DFT results

At the PBE+D3(BJ) level, SnZrNb2S8 (P3m1) (-0.8% biaxial strain in the (0001) plane) shows a calculated band gap of 0.00 eV.
According to DFT (PBEsol), hexagonal CdS (remark: without LO-TO splitting) has an ω_max(Γ) of 296 cm-1. As measured, CdS (F-43m) has a highest zone-centre phonon of 246 cm⁻¹ (film, 4.1 nm, 100 K, in situ resonant Raman).